{"formula": "C8H2F4S4", "sg": "C2/m", "case": "at 4.5 GPa", "xc": "rVV10", "V/N [Å3/atom]": 13.4}
{"formula": "Pt5CuP", "sg": "P4/mmm, No. 123", "case": "uniaxial strain ε = +2.4% along [100]", "xc": "PET-MAD-S 1.6 (machine-learned potential)", "V/N [Å3/atom]": 14.9}
{"formula": "MnCr2B4", "sg": "Immm", "xc": "r2SCAN meta-GGA", "V/N [Å3/atom]": 8.0}
{"formula": "Zr2Ti2Ru3N7", "sg": "R3m, No. 160", "case": "ε_biax = -1.5% in the (0001) plane", "xc": "r2SCAN meta-GGA", "V/N [Å3/atom]": 10.2}
{"formula": "Mg2NiAl", "sg": "P63/mmc, No. 194", "xc": "r2SCAN meta-GGA", "V/N [Å3/atom]": 16.6}
{"formula": "Zr8FeCoZn2", "sg": "I4/mmm, No. 139", "xc": "r2SCAN meta-GGA", "V/N [Å3/atom]": 19.5}
{"formula": "Zn2OSe", "sg": "P4/nmm", "xc": "DFT (PBEsol)", "V/N [Å3/atom]": 14.6}
{"formula": "CrTe2", "sg": "C2/m, No. 12", "xc": "rev-vdW-DF2", "V/N [Å3/atom]": 25.2}
{"formula": "In2SnS", "sg": "I-42d, No. 122", "xc": "GAM", "V/N [Å3/atom]": 34.6}
{"formula": "MgZr3C", "sg": "Pm-3m, No. 221", "xc": "WC", "V/N [Å3/atom]": 19.0}
{"formula": "Hg2MgSSe2", "sg": "P-3m1, No. 164", "xc": "DFT (PBEsol)", "remark": "doubtful", "V/N [Å3/atom]": 21.4}
{"formula": "Ta2Ir5RuGe4", "sg": "I4/mmm, No. 139", "xc": "HSE06 hybrid DFT", "V/N [Å3/atom]": 14.5}
{"formula": "Ge2H7NS", "sg": "Cc, No. 9", "xc": "rVV10", "V/N [Å3/atom]": 13.0}
{"formula": "NaCuSe", "sg": "Cmme", "case": "+2% biaxial strain in the (001) plane", "lab value": "unstrained NaCuSe (P4/nmm): volume 19.11 Å³/atom (diffraction)", "xc": "TM", "V/N [Å3/atom]": 23.4}
{"formula": "C4H10N4O2", "sg": "P-1", "case": "at 4 GPa", "lab value": "C4H10N4O2 (P-1) at ambient pressure: volume 8.77 Å³/atom (295 K, diffraction)", "xc": "HSE06+D3", "V/N [Å3/atom]": 7.1}
{"formula": "rutile NbO2", "sg": "P42/mnm, No. 136", "lab value": "NbO2 (I41/a): volume 11.71 Å³/atom (diffraction)", "xc": "r²SCAN+SOC", "V/N [Å3/atom]": 11.8}
{"formula": "ScZr2In3", "sg": "Cmmm, No. 65", "case": "ε_biax = -1.2% in the (010) plane", "xc": "MACE-MPA-0 (machine-learned potential)", "V/N [Å3/atom]": 22.0}
{"formula": "MnO", "sg": "Cm, No. 8", "case": "at 6 GPa", "lab value": "MnO (Fm-3m) at ambient pressure: volume 10.96 Å³/atom (diffraction)", "xc": "DFT (PBEsol)", "V/N [Å3/atom]": 11.4}
{"formula": "Gd6TaO12", "sg": "R-3, No. 148", "xc": "MACE-MPA-0 (machine-learned potential)", "V/N [Å3/atom]": 14.3}
{"formula": "CuIn6Sb2", "sg": "P-62c, No. 190", "xc": "r2SCAN meta-GGA", "V/N [Å3/atom]": 26.0}
{"formula": "Ti2Ag5", "sg": "R-3m", "case": "at 6 GPa", "xc": "DFT (PBEsol)", "V/N [Å3/atom]": 15.9}
{"formula": "CO2", "sg": "Pa-3, No. 205", "case": "uniaxial strain ε = +3% along [110]", "lab value": "unstrained CO2 (Pa-3): volume 14.82 Å³/atom (150 K, diffraction)", "xc": "HSE06+D3", "V/N [Å3/atom]": 15.4}
{"formula": "V6NiSi", "sg": "Pm-3, No. 200", "xc": "SevenNet-l3i5 (machine-learned potential)", "V/N [Å3/atom]": 12.8}
{"formula": "Sr2TaNO3", "sg": "Immm, No. 71", "xc": "N12", "V/N [Å3/atom]": 14.4}
{"formula": "ordered Hg0.25Zn0.75S0.75Te0.25", "sg": "R3m, No. 160", "xc": "DFT (PBEsol)", "V/N [Å3/atom]": 22.6}
{"formula": "Co2AgGe4", "sg": "R-3m", "xc": "DFT-LDA", "V/N [Å3/atom]": 15.0}
{"formula": "C2H8N2", "sg": "P21/c, No. 14", "lab value": "volume 7.22 Å³/atom (296 K, diffraction)", "xc": "rVV10", "V/N [Å3/atom]": 6.9}
{"formula": "TaAs2PO10", "sg": "Fmmm, No. 69", "case": "at 8 GPa", "xc": "r2SCAN meta-GGA", "V/N [Å3/atom]": 9.4}
{"formula": "In2Bi3Sb", "sg": "P-6m2, No. 187", "case": "uniaxial strain ε = -4.5% along [0001]", "xc": "DFT (PBEsol)", "remark": "doubtful: the k-mesh, or the interpolation on it, may be too coarse", "V/N [Å3/atom]": 28.1}
{"formula": "Cs3K2AgSb2", "sg": "R-3m, No. 166", "xc": "r2SCAN meta-GGA", "V/N [Å3/atom]": 41.9}
{"formula": "Mg14Si5O24", "sg": "Pbam", "lab value": "volume 9.72 Å³/atom (diffraction)", "xc": "r2SCAN meta-GGA", "V/N [Å3/atom]": 9.7}
{"formula": "Cu2CdGeTe4", "sg": "I-42m, No. 121", "case": "uniaxial strain ε = +2% along [001]", "xc": "GAM", "V/N [Å3/atom]": 31.8}